Simulation summary

Within SevenNet-0 (machine-learned potential), CoCu₄Al₅ (C2/m, #12) is found to have a formation energy of -0.29 eV per atom. A (11-20)-oriented surface of PbMn₂Cl₆ (P-31m, #162) (12.9 Å film) was studied in DFT-r2SCAN (remark: doubtful: the result may have an error that comes from the set-up or the analysis), where its maximum atom-resolved spin moment equals 4.548 Bohr magnetons. Within DFT (LDA), neutral antisite Se on the S sublattice (Se_S) (site 2 of 2) in a sheet of Sb₂SSeTe (20-atom cell) is found to have a calculated largest gap near E_F of 0.392 eV and a calculated electronic gap between occupied and empty levels of 0.392 eV. Al₄TiO₈ (C2/m, #12) was studied in GW (G0W0@r²SCAN), where its calculated largest gap near E_F equals 5.056 eV and its calculated electronic gap between occupied and empty levels equals 5.056 eV. Within DFT-r2SCAN, the (11-20) surface of CsCrSe2 (R-3m) (5.8 Å film) is found to have a maximum atom-resolved spin moment of 3.250 Bohr magnetons. The (100) surface of Be3ZnO4 (I-42m) (8.0 Å film) was studied in DFT-PBEsol, where its EA equals 6.36 eV. A (110)-oriented surface of BaSrCrO₄ (P2₁/m, #11) (8.0 Å film) was studied in DFT-r2SCAN, where its EA equals 1.26 eV. Within DFT-HSE06, O-site As (As_O) in pyrite-type ZnO₂ (1 in 32) is found to have a calculated largest gap near E_F of 2.389 eV, a calculated electronic gap between occupied and empty levels of 0.637 eV, a net spin magnetization integrated over the cell of 1 Bohr magnetons and a maximum atom-resolved spin moment of 0.285 Bohr magnetons. Experimentally, ZnO2 (Pa-3) has a band gap of 4.6 eV (nanostructure, optical absorption). TaMnNi₅Rh (Pmmm, #47) was studied in DFT (LDA), where its electronic density of states near the Fermi level (within about 0.4 eV) equals 0.876 states/eV per atom, its spin polarisation of the electronic states near the Fermi level equals 22.46 % and its maximum atom-resolved spin moment equals 3.225 Bohr magnetons. The (100) surface of BaAg2HfSe4 (I222) (10.0 Å film) was studied in DFT-PBEsol, where its EA equals 4.91 eV. A (010)-oriented surface of InGa₄Sb₅ (Imm2, #44) (10.9 Å film) was studied in DFT-HSE06, where its γ_surf equals 0.53 J m-2. Within DFT-r2SCAN, a neutral Co monovacancy (V_Co) in CoAgCu (C2/m, #12) (36-atom cell, from the pure elements) is found to have an energy of formation of 0.74 eV. Within HSE12, a (001)-oriented surface of LaBiO₄ (C2/c, #15) (4.1 Å film) is found to have a calculated energy gap of 2.99 eV. Within MS-PBEl, a neutral Mn monovacancy (V_Mn) in MnNi₂Al₄ (R-3m, #166) (28-atom cell) is found to have an electronic density of states near the Fermi level (within about 0.4 eV) of 0.364 states/eV per atom, a spin polarisation of the electronic states near the Fermi level of -10.38 %, a net spin magnetization integrated over the cell of 8.604 Bohr magnetons and a maximum atom-resolved spin moment of 2.961 Bohr magnetons. Within DFT-r2SCAN, CaIrZn₂ (Cmcm, #63) is found to have a mean atomic volume of 18.9 A^3/atom. V₆MnIn (Pm-3, #200) was studied in HISS, where its electronic density of states near the Fermi level (within about 0.4 eV) equals 0.715 states/eV per atom.